First-principles data

With PET-OMat-S (machine-learned potential), we obtain for CuAuAgSn2 (P3m1) (remark: without LO-TO splitting) a maximum zone-center phonon frequency (no LO-TO splitting) of 180 cm-1. With r2SCAN, we obtain for KLi2Pb2Cl8 (P-1) a D(E) averaged from about 0.4 eV below to about 0.4 eV above EF of 0.203 states/eV per atom. With PBEsol, we obtain for KLaHf2O6 (Amm2) an electron effective mass m* of 0.62 m₀. Calculations on Co1 Ir1 Zr2 (#166) with PBEsol yield an average volume per atom of 16.7 Å³ per atom. Calculations on Nb15 Ti1 (#221) (biaxially strained by +2.4% in the (110) plane, cell otherwise fixed) with HSE06 yield a D(E) averaged from about 0.4 eV below to about 0.4 eV above EF of 1.251 states/eV per atom, a strain energy per atom of 22.06 meV/atom and a mean in-plane stress (negative in compression) of 7.765 GPa. With GW (G0W0 from r²SCAN), we obtain for C1 Te2 (#136) a computed band gap of 1.89 eV. With PBEsol, we obtain for orthorhombic ZnSiN2 (#33) (+3% [001]/[100] shear strain) a hole conductivity effective mass (directional harmonic mean) of 1.222 m₀, a strain energy per atom of 2.735 meV/atom and a shearing stress of 2.837 GPa. With PBEsol, we obtain for Ni1 Si3 Ta1 Ti1 (#38) an average volume per atom of 13.8 Å³ per atom. With PBEsol, we obtain for Ta6Pt7 (R-3m) a lattice parameter along the a axis of 5.173 Å, a cell length c of 27.45 Å, a ρ_calc of 19.20 g/cc and a mean nearest-neighbour distance of 2.670 Å. With PBEsol, we obtain for Ga1 Mg2 (#189) a ΔHf of -0.15 eV per atom. Measurements on Ga1 Mg2 (P-62c) find a formation enthalpy of -27.2 kJ/mol, or -0.0941 eV/atom (derived from measured fusion and liquid mixing enthalpies, fusion and mixing calorimetry). With HSE06, we obtain for Li14 Mn2 O9 (#147) a computed band gap of 3.95 eV. With PET-OMAD-S (machine-learned potential), we obtain for Cu4 Ge1 Si1 Ti3 (#189) an arithmetic mean of the Voigt and Reuss shear moduli of 71.14 GPa, a polycrystalline Young's modulus (Hill) of 183.2 GPa, a maximum zone-centre phonon frequency ω_max of the modelled cell of 375.7 cm-1, an energy relative to the P-6 ordering of 0.598 meV/atom, a ν (Hill average) of 0.288 and a longitudinal wave speed cL in a polycrystal of 5.925 km s⁻¹. Calculations on rutile WO2 with LDA yield an average volume per atom of 10.7 Å³ per atom. As measured, WO2 (P21/c) has a volume of 11.09 Å³/atom (diffraction). Calculations on delafossite AgAlO2 (R-3m) (-1.6% uniaxial strain along [1-100]) with HSE06 yield an average volume per atom of 10.9 Å³ per atom. Measurements on unstrained AgAlO2 (P63/mmc) find a volume of 11.09 Å³/atom (diffraction). With WC, we obtain for Co1 Mo3 Pt4 (#35) a D(E) averaged from about 0.2 eV below to about 0.2 eV above EF of 0.894 states/eV per atom. With r2SCAN, we obtain for MgV2B6 (P6/mmm) a D(E) averaged from about 0.2 eV below to about 0.2 eV above EF of 0.245 states/eV per atom.